r²SCAN+U run on Cs2NiO3 (Cmcm) finished: volume = 22.2 Å³/atom
r²SCAN+rVV10 run on orthorhombic ZrTeSe₂ (Pnma) finished: density = 6.08 g/cm³, energy above competing phases = 46 meV/atom, cohesive energy = 4.60 eV/atom
r²SCAN run on cubic Fe₃Ge₄Sb₃ (Im-3m) finished: net moment = 0.00 μB/atom
r²SCAN+rVV10 run on orthorhombic MgV₂S₄ (Pnnm) finished: bulk modulus = 71 GPa
strained cells' stresses (r²SCAN) run on half-Heusler ZrPtSn, temperature: 900, bands: hse06, carriers: holes, doping: 19 finished: longitudinal modulus, as AMSET was given it = 240 GPa
r²SCAN+rVV10 run on LiTe3 (Im-3m), wavelength: 633, thickness: 10 finished: redness a* = -1, yellowness b* = 4, chroma C* = 5, share of sunlight that a flat surface absorbs = 18 %, transmittance of daylight through a film 10 nm thick = 49 %, width of the hyperbolic range of photon energy = 0.00 eV
r²SCAN run on rhombohedral La₉Al₅S₂₁ (R3) finished: hydrostatic piezoelectric coefficient = 8.7 pC/N, least principal strain coefficient in a field along the polar axis = -11.8 pC/N, largest piezoelectric shear coefficient = 34.5 pC/N, largest coupling of a shear thickness vibration = 9.8 %
HSE run on TaO2F (P3121) finished: calculated least direct gap = 4.82 eV, calculated band gap with spin-orbit coupling = 4.56 eV; vs experimental value: TaO2F (Pm-3m): optical gap 4.1 eV (powder, diffuse reflectance); TaO2F (perovskite-type with empty A site, Pm-3m): band gap 4.1 eV (powder, diffuse reflectance)